DFT results

Nb2Au [Fmmm]
functional: TM
volume: 17.4 Å³/atom

Cu3PS2Se2 [Pmn21]
functional: r2SCAN
lattice constant a: 7.370 Å
lattice constant b: 6.510 Å
lattice constant c: 6.238 Å

CaPtPdIn (110) surface [F-43m], 9.4 Å thick
functional: HSE06
computed band gap: 0.00 eV

Cu2ZnSiSe4 [P1]
functional: PBEsol
computed band gap: 0.29 eV
experiment: Cu2ZnSiSe4 (Pmn21): band gap = 2.35 eV (roughly, a direct gap, at room temperature, by electrolyte electroreflectance, on a single crystal)

Cu2In3Ga [P-4m2], neutral In-on-Ga antisite, 24-atom cell, from the pure elements
functional: SevenNet-l3i5 (machine-learned potential)
defect formation energy: 0.06 eV

Sn4Si4CGe7 [Pm], neutral Ge vacancy (site 2 of 7), supercell of 32 atoms
functional: PBEsol
mean outward shift of the defect site's first shell of neighbours: -0.489 Å
largest shift of a host atom: 2.015 Å

Sc4Au2CuGa [R-3m]
functional: PBEsol
elastic constant C33: 181.1 GPa
elastic constant C44: 36.58 GPa
Poisson's ratio (Hill average): 0.331
longitudinal speed of sound in a polycrystal: 4.444 km/s
transverse speed of sound in a polycrystal: 2.235 km/s
elastic Debye temperature: 283.3 K

Ag2CuZn3 (010) surface [Cmmm], 12.6 Å thick
functional: HSE12
computed band gap: 0.00 eV

Pd3NiGe8 [C2]
functional: PET-OMat-S (machine-learned potential)
volume: 17.3 Å³/atom

SrCaZn2Sn2 [P3m1], (11-20) surface, 9.3 Å film
functional: r2SCAN
ionization energy: 3.59 eV

In2Al4N3P3 [P3m1], neutral Al vacancy (site 3 of 4), supercell of 48 atoms
functional: SCAN+rVV10
remark: doubtful
net spin moment of the cell: 0.334 μB
largest spin moment on one atom: 0.031 μB

Fe2CoGaC [P2/m], Hg substituting for Ga, 1 in 6
functional: r2SCAN
density of states within about 0.4 eV of the Fermi level: 0.605 states/eV per atom
spin polarisation near the Fermi level: -44.39 %
net spin moment of the cell: 32.26 μB
largest spin moment on one atom: 2.286 μB

AlB2PAs2 [Imm2]
functional: WC
hole mass (harmonic mean over directions): 0.255 m_e

AlPSe3 [R3]
functional: rVV10
mean electron mass: 0.32 m_e

CoNi2Zn (10-10) surface [R-3m], 4.3 Å thick
functional: HSE06
remark: doubtful: it includes the strain energy of another functional's geometry
surface energy: 1.31 J/m2

HfAlC2 [P4/mmm], (110) surface, 6.8 Å film
functional: HISS
density of states within about 0.2 eV of the Fermi level: 0.448 states/eV per atom

Mg2ScSn3, (100) film, about 9 Å thick ({110} on the underlying tetragonal axes), with Zn for the outermost Mg
functional: PBEsol
mean distance to the nearest neighbour: 2.985 Å
height between the outermost atoms: 6.984 Å
distance from a replaced site to the nearest atom of the rest of the film: 2.899 Å

ordered La4SbSe0.5S2.5 [Fmmm]
functional: PBEsol
density of states within about 0.4 eV of the Fermi level: 0.521 states/eV per atom
energy of mixing from La4SbSe3 and La4SbS3 in the Pmmm structure: 10.19 meV/atom

ordered Cd0.8Zn0.2Te [I-4]
functional: PBEsol
hole mass (harmonic mean over directions): 0.147 m_e
shear modulus (Hill average): 15.73 GPa
Young's modulus (Hill average): 42.06 GPa
elastic constant C11: 60.09 GPa
elastic constant C12: 32.09 GPa

Ti2Nb2C3 [C2/m], (001) surface, 15.8 Å film
functional: r2SCAN
computed band gap: 0.00 eV

2H-SnS2 [P-3m1], sheet, 5 layers
functional: rev-vdW-DF2
cleavage energy: 0.30 J/m2

Ta2AuAl, (110) surface slab, ~8 Å thick, outermost Al replaced by Sn
functional: r2SCAN
density of states within about 0.2 eV of the Fermi level: 0.527 states/eV per atom

InHf3Zr2N4 [Cm]
functional: PBEsol
volume: 14.1 Å³/atom

Pd2Au4In3, (001) surface slab, slab thickness of about 8 Å, indexed in the ordered cell, In atoms nearest the surface replaced with Ga
functional: PBEsol
density of states within about 0.2 eV of the Fermi level: 0.329 states/eV per atom